DFT results

La2InGaO6 (space group R3, no. 146) / PBEsol / elastic constant C33 164.2 GPa / elastic constant C44 37.60 GPa / hole mass (harmonic mean over directions) 1.587 m_e
Zn2SSe (space group P-4m2) / revPBE+D3(BJ) / elastic constant C33 95.53 GPa / elastic constant C44 40.78 GPa / Poisson's ratio (Hill average) 0.324 / longitudinal speed of sound in a polycrystal 4.796 km/s / transverse speed of sound in a polycrystal 2.447 km/s / elastic Debye temperature 297.1 K
WSSe (space group P-3m1) / PBE+D3(BJ) / elastic constant C33 67.75 GPa / elastic constant C44 21.69 GPa / Poisson's ratio (Hill average) 0.198
ZrSSe (space group P3m1, no. 156) / LDA / elastic constant C33 49.68 GPa / elastic constant C44 13.36 GPa
WZrS2Te2 (space group P-6m2, no. 187) / rVV10 / elastic constant C33 54.12 GPa / elastic constant C44 12.37 GPa
Cd3H4O5 (space group P-3m1) / rev-vdW-DF2 / elastic constant C33 67.48 GPa / elastic constant C44 10.86 GPa / Poisson's ratio (Hill average) 0.336
2H-SnS2 (space group P-3m1) / optB88-vdW / elastic constant C33 32.99 GPa / elastic constant C44 11.76 GPa / Poisson's ratio (Hill average) 0.250; vs measured: C33 39 GPa (2H (also labelled 1T), trigonal berndtite, single crystal, 295 K, rho*v_L^2 from time-domain Brillouin scattering velocity)
Al2AsBi (space group P3m1) / r2SCAN / elastic constant C33 125.2 GPa / elastic constant C44 25.51 GPa / Poisson's ratio (Hill average) 0.262 / longitudinal speed of sound in a polycrystal 4.413 km/s / transverse speed of sound in a polycrystal 2.506 km/s / elastic Debye temperature 275.6 K
wurtzite aluminum antimonide (space group P63mc, no. 186) / LDA / elastic constant C33 119.0 GPa / elastic constant C44 25.25 GPa
W3MoSe8 (space group P-6m2, no. 187) / r²SCAN+rVV10 / elastic constant C33 47.52 GPa / elastic constant C44 15.92 GPa
Hf3Si3N8 (space group P-6, no. 174) / PBEsol / elastic constant C33 320.6 GPa / elastic constant C44 29.77 GPa / Poisson's ratio (Hill average) 0.385 / longitudinal speed of sound in a polycrystal 5.722 km/s / transverse speed of sound in a polycrystal 2.472 km/s / elastic Debye temperature 350.1 K
rutile titanium dioxide (space group P42/mnm, no. 136) / LDA+U / elastic constant C33 496.4 GPa / elastic constant C44 122.5 GPa / Poisson's ratio (Hill average) 0.303 / longitudinal speed of sound in a polycrystal 9.577 km/s / transverse speed of sound in a polycrystal 5.091 km/s / elastic Debye temperature 777.1 K; vs measured: C33 484 GPa (rutile, single crystal, 298 K, adiabatic), C44 123.8 GPa (single crystal, 300 K), Poisson's ratio 0.29 (rutile, isotropic polycrystalline average), longitudinal speed of sound 9.26 km/s (rutile, polycrystal, Hill average from single-crystal data), transverse speed of sound 5.04 km/s (rutile), Debye temperature 760 K (rutile)
Pb3SSeTe (space group P3m1, no. 156) / LDA / elastic constant C33 81.90 GPa / elastic constant C44 53.43 GPa / Poisson's ratio (Hill average) 0.269 / longitudinal speed of sound in a polycrystal 3.506 km/s / transverse speed of sound in a polycrystal 1.971 km/s / elastic Debye temperature 213.4 K
Cd3SeTe2 (space group P3m1, no. 156) / PBEsol+D3 / elastic constant C33 71.64 GPa / elastic constant C44 10.32 GPa / Poisson's ratio (Hill average) 0.386 / longitudinal speed of sound in a polycrystal 3.320 km/s / transverse speed of sound in a polycrystal 1.432 km/s / elastic Debye temperature 152.8 K
YScInN3 (space group P3m1, no. 156) / PBEsol / elastic constant C33 343.5 GPa / elastic constant C44 89.28 GPa / Poisson's ratio (Hill average) 0.260 / longitudinal speed of sound in a polycrystal 7.175 km/s / transverse speed of sound in a polycrystal 4.086 km/s / elastic Debye temperature 580.1 K
InGa2N3 (space group I-4m2) / PBEsol / elastic constant C33 236.0 GPa / elastic constant C44 115.5 GPa / Poisson's ratio (Hill average) 0.288 / Vickers hardness (empirical estimate) 12.46 GPa / longitudinal speed of sound in a polycrystal 6.536 km/s / transverse speed of sound in a polycrystal 3.566 km/s
Cu2ScGaO4 (space group P-3m1, no. 164) / PBE / elastic constant C33 395.4 GPa / elastic constant C44 24.10 GPa / Poisson's ratio (Hill average) 0.342 / longitudinal speed of sound in a polycrystal 6.274 km/s / transverse speed of sound in a polycrystal 3.072 km/s / elastic Debye temperature 445.0 K
ReSSe (space group P-3m1, no. 164) / PBE+D3(BJ) / elastic constant C33 69.43 GPa / elastic constant C44 16.75 GPa / Poisson's ratio (Hill average) 0.264
Sr2Hg4CdTl (space group R-3m) / PBE / elastic constant C33 43.40 GPa / elastic constant C44 5.51 GPa
Ruddlesden-Popper Sr2ZrO4 (space group I4/mmm, no. 139), pressure: 4 GPa / PBE / elastic constant C33 248.8 GPa / elastic constant C44 60.33 GPa / Poisson's ratio (Hill average) 0.276 / longitudinal speed of sound in a polycrystal 6.715 km/s / transverse speed of sound in a polycrystal 3.733 km/s / elastic Debye temperature 498.4 K
WSnSe4 (space group P-6m2, no. 187) / rev-vdW-DF2 / elastic constant C33 36.63 GPa / elastic constant C44 5.09 GPa / Poisson's ratio (Hill average) 0.310
2H-SiGe / LDA / elastic constant C33 205.3 GPa / elastic constant C44 49.00 GPa / Poisson's ratio (Hill average) 0.209 / Vickers hardness (empirical estimate) 9.367 GPa / longitudinal speed of sound in a polycrystal 6.443 km/s / transverse speed of sound in a polycrystal 3.906 km/s
NiAg (space group R-3m, no. 166) / vdW-DF2 / elastic constant C33 154.0 GPa / elastic constant C44 27.45 GPa / largest spin moment on one atom 0.409 μB / Poisson's ratio (Hill average) 0.343 / longitudinal speed of sound in a polycrystal 4.055 km/s / transverse speed of sound in a polycrystal 1.981 km/s
RbAu3Se2 (space group P-3m1, no. 164) / PBE / elastic constant C33 9.48 GPa / elastic constant C44 5.08 GPa / Poisson's ratio (Hill average) 0.331 / longitudinal speed of sound in a polycrystal 1.348 km/s / transverse speed of sound in a polycrystal 0.678 km/s / elastic Debye temperature 71.25 K